Simulation summary

the RPA on formation and cohesion (on r2SCAN's orbitals) predicts that tetragonal Na3PS4 (P-421c) has a cohesive energy in the random-phase approximation of 3.25 eV per atom and a ΔE_f^RPA of -1.09 eV per atom. the RPA on formation and cohesion (on r2SCAN's orbitals) predicts that the scandium cobalt germanide Sc₆Co₂Ge (Immm, orthorhombic) has a cohesive energy in the random-phase approximation of 4.39 eV per atom. the RPA on formation and cohesion (on r2SCAN's orbitals) predicts that Sr3Ta2O7 (I4/mmm) has a cohesive energy in the random-phase approximation of 6.23 eV per atom and a ΔE_f^RPA of -3.07 eV per atom. the RPA on formation and cohesion (on r2SCAN's orbitals) predicts that beta-FeB (Pnma, orthorhombic) has a cohesive energy in the random-phase approximation of 5.15 eV per atom and a ΔE_f^RPA of -0.242 eV per atom. In the lab, FeB (Pnma) shows a formation enthalpy of -71.2 kJ/mol (powder, 298 K). the RPA on formation and cohesion (on r2SCAN's orbitals) predicts that the Li-Be-Al compound LiBe₄Al (F4̄3m, cubic) has a cohesive energy in the random-phase approximation of 2.96 eV per atom and a ΔE_f^RPA of -0.052 eV per atom. the RPA on formation and cohesion (on r2SCAN's orbitals) predicts that the strontium phosphide Sr₃P₄ (Fdd2, orthorhombic) has a cohesive energy in the random-phase approximation of 3.67 eV per atom and a ΔE_f^RPA of -1.10 eV per atom. the RPA on formation and cohesion (on r2SCAN's orbitals) gives SrCaGe (Pnma) a cohesive energy in the random-phase approximation of 2.98 eV per atom and a ΔE_f^RPA of -0.67 eV per atom. the RPA on formation and cohesion (on r2SCAN's orbitals) gives α-Ti₃AlC₂ a cohesive energy in the random-phase approximation of 6.03 eV per atom. the RPA on formation and cohesion (on r2SCAN's orbitals) gives HgAsP (I2₁2₁2₁, orthorhombic) a cohesive energy in the random-phase approximation of 2.11 eV per atom. the RPA on formation and cohesion (on r2SCAN's orbitals) predicts that the magnesium titanium boride MgTi₂B₆ (P6/mmm, hexagonal) has a cohesive energy in the random-phase approximation of 5.65 eV per atom. the RPA on formation and cohesion (on r2SCAN's orbitals) gives B20 CoSi (P2₁3, cubic) a cohesive energy in the random-phase approximation of 4.81 eV per atom. the RPA on formation and cohesion (on r2SCAN's orbitals) predicts that delafossite AgInO₂ has a cohesive energy in the random-phase approximation of 3.77 eV per atom.